Computed values

As measured, Pt3Ga (P4/mbm) has a volume of 14.76 Å³/atom (diffraction).
Task: estimate the LAK result for L12 Pt₃Ga.
Answer: V/N 15.5 A^3/atom